Simulation summary

With DFT-PBE, we obtain for spinel CdCr₂S₄ in Fd3̄m, #227 (+0.75% biaxial strain in the (001) plane) (remark: without LO-TO splitting) a highest Γ-point phonon frequency of 364 cm-1. Experimentally, unstrained CdCr2S4 (cubic spinel, Fd-3m) has a highest zone-centre phonon of 396 cm⁻¹ (single crystal, Raman scattering). With GFN1-xTB (tight binding), we obtain for wurtzite SiGe in P63mc an average volume per atom of 23 Å^3/atom. Calculations on Tm₄MgHgS₈ in F4̄3m, #216 with MACE-MPA-0 (machine-learned potential) yield a Voigt–Reuss–Hill shear modulus of 20.04 GPa, an aggregate Young's modulus Y (VRH) of 54.31 GPa, an elastic constant C11 of 78.83 GPa, an elastic constant C12 of 54.45 GPa and an elastic constant C44 of 27.95 GPa. With DFT-r2SCAN, we obtain for NaVS₂ in P3̄m1, #164 (remark: doubtful: it includes the strain energy of another functional's geometry) a relative energy vs. the R3m polymorph of -8.25 meV/atom. With SevenNet-l3i5 (machine-learned potential), we obtain for Ta₄Nb₂C₃N₃ in P6̄2m, #189 a heat of formation of -0.6 eV atom⁻¹. With DFT-PBE, we obtain for TiSiO₄ in Cmmm, #65 (+2.4% uniaxial strain along [100], other dimensions held) an energy difference ΔE with respect to the unstrained lattice of 7.269 meV/atom and a σ_uniaxial (tensile > 0) of 10.52 GPa. With GW (G0W0 from PBE), we obtain for Be4Se3S in P-43m (-1% biaxial strain in the (111) plane) a calculated Eg (direct) of 3.606 eV. Calculations on Sr₂TiSnO₆ in P4/m, #83 (-0.75% biaxial strain in the (110) plane) with DFT-PBE yield a calculated Eg (direct) of 3.048 eV. With DFT (LDA), we obtain for LiMo₃O₄ in Cmmm, #65 (at 20 GPa) an average volume per atom of 9 Å^3/atom. With DFT-r2SCAN, we obtain for IrCo₂NiAl₄ in Pmm2, #25 a magnetization M of 0.2 μB/atom. Calculations on body-centered cubic Au with DFT-PBE yield an average DOS within approximately ±0.2 eV of the Fermi level of 0.294 states/eV per atom, a mean Fermi velocity ⟨vF⟩ of 13.67 10⁵ m/s and a total energy with respect to the face-centered cubic phase of 23.15 meV/atom. With CHGNet 0.3.0 (machine-learned potential), we obtain for normal spinel MgAl₂O₄ (at 10 GPa) an average volume per atom of 9 Å^3/atom. In the lab, MgAl2O4 (Fd-3m) at ambient pressure shows a volume of 9.45 Å³/atom (diffraction). With optB88-vdW, we obtain for Nb₃WO₈ in Cmmm, #65 an average DOS within approximately ±0.4 eV of the Fermi level of 0.451 states/eV per atom. Calculations on Ta₃VO₁₀ in Pm, #6 (on the lattice of Ta3NbO10) with DFT-PBEsol yield an average nearest-neighbor distance of 1.877 angstrom and an avg. NN distance at the V site (6 neighbors) of 1.955 angstrom. With DFT-r2SCAN, we obtain for Zn₂PdAl in F4̄3m, #216 a heat of formation of -0.3 eV atom⁻¹. Calculations on ordered Sn₀.₂Si₀.₃Ge₀.₅ in R3m, #160 (+2.25% shear strain between [010] and [001]) with SevenNet-l3i5 (machine-learned potential) yield an energy difference ΔE with respect to the unstrained lattice of 1.019 meV/atom and a σ_shear of 0.588 GPa. With HSE06@PBE, we obtain for SiO₂ in C2, #5 (+2% biaxial strain in the (001) plane) a calculated Eg (direct) of 7.316 eV. Measurements on unstrained SiO2 (P42/mnm) find an optical gap of 8.75 eV (single crystal, 290 K, optical absorption threshold). With DFT-PBE, we obtain for CsTlCl₃ in Fm3̄m, #225 an average volume per atom of 36 Å^3/atom. Calculations on AuCuIn₄ in I422, #97 with DFT-r2SCAN yield an average DOS within approximately ±0.2 eV of the Fermi level of 0.378 states/eV per atom. With DFT-PBEsol, we obtain for ordered Ge₀.₅Si₀.₅O₂ in P6₃mc, #186 (remark: doubtful: it includes the strain energy of another functional's geometry) a heat of formation of -2.1 eV atom⁻¹. With DFT-PBEsol, we obtain for MnPtNi₆ in Fm3̄m, #225 (remark: doubtful) an electron spin polarization in an energy window around EF of -46.39 %. With DFT (LDA), we obtain for Cd₄CBr₄ in I4/mmm, #139 an average volume per atom of 20 Å^3/atom. Calculations on a sheet of W2Se3S (+3% uniaxial strain along a shortest lattice vector, other dimensions held) with WC yield an EA of 4.0 eV. Calculations on ordered Ba₀.₇₅Ca₀.₂₅ in P6₃/mmc, #194 with DFT-PBEsol yield a calculated energy gap of 0.0 eV.